| Crystal | Space group | System | Method | Remark | Result | expt. |
|---|---|---|---|---|---|---|
| MnFeP2 | Pmn21 | - | PET-OMat-S (machine-learned potential) | without LO-TO splitting | highest Γ-point phonon frequency 434 cm⁻¹ | - |
| Cs₃RbF₄ | Cmmm | - | DFT (LDA) | doubtful: it includes the strain energy of another functional's geometry | formation energy per atom -2.97 eV/atom | - |
| La₃FeAl₂O₉ | P4/mmm | +0.8% biaxial strain in the (001) plane | DFT-PBEsol | - | lattice parameter along the a axis 3.803 angstrom; unit-cell edge length c 11.32 angstrom; calculated density 6.800 g/cm³; average distance from each atom to its closest neighbor 2.045 angstrom; shortest Al–neighbor distance in the first coordination shell 1.867 angstrom; longest Al bond length in the first coordination shell 1.901 angstrom | - |
| GeSb₂S₂Te₂ | R3m | at 4 GPa | DFT (LDA) | - | computed energy gap 0.00 eV | - |
| ZrN | P6₃/mmc | - | CHGNet 0.3.0 (machine-learned potential) | - | atomic volume 12.2 Å³ per atom | ZrN (Fm-3m): volume 11.99 Å³/atom (diffraction) |
| Y2Sc3BN6 | P3m1 | - | SevenNet-l3i5 (machine-learned potential) | - | formation energy per atom -1.16 eV/atom | - |
| Ge₂SiN₄ | I4̄2d | -1.2% biaxial strain in the (001) plane | DFT-PBEsol | - | lattice parameter along the a axis 6.677 angstrom; unit-cell edge length c 6.729 angstrom; calculated density 5.078 g/cm³; average distance from each atom to its closest neighbor 1.775 angstrom; shortest Ge–neighbor distance in the first coordination shell 1.851 angstrom; longest Ge bond length in the first coordination shell 1.854 angstrom | - |
| Ca₃Mn₂O₆ | R3̄c | - | PBE+U | - | largest local magnetic moment (spin contribution) 4.530 Bohr magnetons | - |
| BaCaTi₂O₆ | Imm2 | +2% biaxial strain in the (100) plane, other dimensions held | DFT-PBEsol | - | computed E_g^dir 2.351 eV | - |
| LiSbO₂ | P3m1 | at 4 GPa | r2SCAN+rVV10 | - | harmonic mean of the directional hole effective masses 0.750 m₀ | - |
| InGa₂As₂Sb | Imm2 | +2% biaxial strain in the (001) plane | DFT-PBEsol | - | strain-induced change in total energy 5.450 meV per atom; average in-plane normal stress (+ tensile, − compressive) 1.621 GPa | - |
| Tl₂ClBr | P4/mmm | - | DFT-PBEsol | - | average electron effective mass 0.33 m₀ | - |
| HfWTi₂Si₄ | Pm | +1% uniaxial strain along [010] | DFT-PBEsol | - | computed energy gap 0.00 eV | - |
| 1T-TiSe2 | P-3m1 | -1% biaxial strain in the (0001) plane | DFT (LDA) | - | atomic volume 19.5 Å³ per atom | unstrained TiSe2 (P-3m1): volume 21.80 Å³/atom (diffraction) |
| Sc2BiAlO6 | R3 | - | DFT-r2SCAN | without LO-TO splitting | highest Γ-point phonon frequency 661 cm⁻¹ | - |
| Mg3Y2As4 | P-43m | +0.75% biaxial strain in the (001) plane | DFT-PBE | - | average electron effective mass 0.44 m₀ | - |
| PbCl₂ | - | sheet, +1.5% biaxial strain in its plane | WC | without LO-TO splitting | highest Γ-point phonon frequency 178 cm⁻¹ | - |
| Li2TiO3 | C2/c | -1.6% biaxial strain in the (001) plane | DFT-PBE | - | strain-induced change in total energy 4.197 meV per atom; average in-plane normal stress (+ tensile, − compressive) -4.423 GPa | - |
| ScGaN₂ | P4/mmm | - | HSEsol | - | computed energy gap 0.36 eV | - |
| SnSTe | - | sheet | DFT-PBEsol | doubtful | work function φ 5.19 eV | - |
| 3R-ScCuO₂ | - | at 4.5 GPa | CHGNet 0.3.0 (machine-learned potential) | - | atomic volume 12.5 Å³ per atom | ScCuO2 (R-3m) at ambient pressure: volume 12.75 Å³/atom (diffraction) |
| Al₃B₃N₄As₂ | P3m1 | at 4.5 GPa | PBE+D3(BJ) | - | computed energy gap 0.00 eV | - |
| GaAlPSb | R3m | - | DFT-PBE | doubtful: the gap is so narrow that the bands may be inverted | average electron effective mass 0.14 m₀ | - |
| C11b MoGe₂ | - | +1% biaxial strain in the (001) plane, other dimensions held | DFT-PBE | - | lowest ω_opt(Γ) (< 0 if imaginary) 166.5 cm⁻¹ | - |